DFT results

tantalum nickel boride TaNiB (space group Cmcm, orthorhombic) by revTPSS → average volume per atom 10.8 Å3/atom
ordered Ba0.5Sr0.5Br2 (space group P21/m, monoclinic) by r²SCAN → average volume per atom 32.8 Å3/atom
calcium iron ruthenium oxide CaFeRuO4 (space group Pnma, orthorhombic) by r2SCAN+U → average volume per atom 10.8 Å3/atom
TiP3N6 (space group P21212, orthorhombic) by r2SCAN+rVV10 → average volume per atom 10.9 Å3/atom
MoBr2 (space group P21/c) by r2SCAN+U+rVV10 → average volume per atom 29.8 Å3/atom
KBa2Be2BC6O18 (space group I-42d, tetragonal) by HSE06 → average volume per atom 12.7 Å3/atom
manganese molybdenum oxide Mn2MoO6 (space group P-1, triclinic) by r2SCAN+U → average volume per atom 11.1 Å3/atom
manganese palladium germanide MnPdGe2 (space group P21/m, monoclinic) by r²SCAN → average volume per atom 15.8 Å3/atom
Ge3MoSe6 (space group P1, triclinic) by r2SCAN+rVV10 → average volume per atom 25.3 Å3/atom
GeTeS4 (space group P1, triclinic) by r2SCAN+rVV10 → average volume per atom 26.7 Å3/atom
strontium molybdenum oxide SrMo2O6 (space group P4/m, tetragonal) by r²SCAN → average volume per atom 12.9 Å3/atom
TeSe (space group P1, triclinic) by r2SCAN+rVV10 → average volume per atom 30.2 Å3/atom
nickel molybdenum selenide Ni2MoSe5 (space group P2/c, monoclinic) by r2SCAN+rVV10 → average volume per atom 19.1 Å3/atom
filled skutterudite Fe4LaSb12 by r²SCAN → average volume per atom 22.7 Å3/atom
sodium gallium chromium oxide NaGaCr2O4 (space group R3m, rhombohedral) by r2SCAN+U → average volume per atom 11.1 Å3/atom
Li-Hf-Pt-Al compound LiHfPtAl (space group F-43m, cubic) by HSEsol → average volume per atom 15.2 Å3/atom
ZrSi2N4 (space group R-3, rhombohedral) by r²SCAN → average volume per atom 12.1 Å3/atom
ruthenium copper silicide RuCu3Si3 (space group P-1, triclinic) by r²SCAN → average volume per atom 12.9 Å3/atom
lithium nickel nitride Li20Ni6N9 (space group P-62m, hexagonal) by r²SCAN → average volume per atom 10.9 Å3/atom
Zr-Ir-Pt compound Zr2Ir3Pt3 (space group P4mm, tetragonal) by r²SCAN → average volume per atom 15.8 Å3/atom
8H-SiC (space group P63mc, hexagonal) by r2SCANh → average volume per atom 10.3 Å3/atom; vs expt.: volume = 10.34 Å³/atom (8-layer polytype, diffraction)
Ba2NiRuTe6 (space group P21) by r²SCAN → average volume per atom 31.9 Å3/atom
BaTi2O4 (space group C2) by r2SCAN+U → average volume per atom 17.0 Å3/atom
zirconium niobium tungsten nitride ZrNbWN5 (space group C2/m, monoclinic) by r²SCAN → average volume per atom 13.1 Å3/atom